HfGeTe3 (Pnma) was studied in r2SCAN+rVV10 (remark: with spin-orbit coupling), where its E$_{compound}$ − E$_{competing}$ phases equals 43 meV/atom.

NdVO$_{3}$ (Pnma, no. 62) was studied in r2SCAN+U+rVV10, where its volume equals 12 A^3/atom. When NdVO3 (Pm-3m) is measured, the volume is 11.77 Å³/atom (diffraction).

Within r2SCAN meta-GGA, the (100) surface of B16As8P7N (I-4) is found to have a specific surface energy of 1.7 J/m2.

Ca$_{2}$InPN$_{4}$ (Pmn2$_{1}$, no. 31) was studied in G₀W₀@r2SCAN (with r2SCAN's spin-orbit coupling added), where its calculated direct QP gap (G₀W₀+SOC) equals 2.29 eV and its smallest vertical gap minus band gap by single-shot GW including spin-orbit effects equals 0.00 eV.

Within r2SCAN meta-GGA, the (10$\bar{1}$1) facet of Li$_{4}$Ta$_{3}$NbO$_{12}$ (R3, no. 146) is found to have a specific surface energy of 1.3 J/m2.

The (112) facet of Y$_{2}$Pt$_{4}$AlSi$_{3}$ (P$\bar{4}$m2, no. 115) was studied in r2SCAN meta-GGA (remark: on (112), S next to Pt and Y, H to Al, Pt and Y), where its H$_{2}$S dissociated-state energy with the fragments next to each other (r2SCAN meta-GGA) equals -1.51 eV.

Ba$_{2}$Ti$_{3}$Nb$_{4}$O$_{18}$ (P2$_{1}$/c, no. 14) was studied in an optimally tuned hybrid (PBE-based), where its tuned fraction of short-range exact exchange equals 21.9 % and its Wannier spread Ω of the orbital used for tuning equals 1.12 Å².

Within r2SCAN meta-GGA, double perovskite La$_{2}$MgIrO$_{6}$ is found to have a mass per unit volume of 7.90 g/cm^3, an E$_{compound}$ − E$_{competing}$ phases of -18 meV/atom and a cohesive energy of 6.14 eV per atom.

Within r2SCAN meta-GGA, LaTiN$_{2}$ (Pmmn, no. 59) is found to have a volume of 14 A^3/atom.

AlTi$_{4}$N$_{3}$ MAX phase was studied in r2SCAN meta-GGA, where its incompressibility equals 213 GPa. Measurements on AlTi4N3 (P63/mmc) find a bulk modulus of 216 GPa (powder, synchrotron X-ray diffraction in a diamond anvil cell to 55 GPa).

Within r2SCAN meta-GGA, ScHf$_{15}$Ti$_{16}$Al$_{16}$ (P$\bar{3}$m1, no. 164) is found to have a formation energy of -0.3 eV per atom.

anti-CdI2-type Ta$_{2}$C was studied in GGA-PBEsol, where its formation energy equals -0.7 eV per atom. Experiment gives it a formation enthalpy of -210 kJ/mol (298.15 K).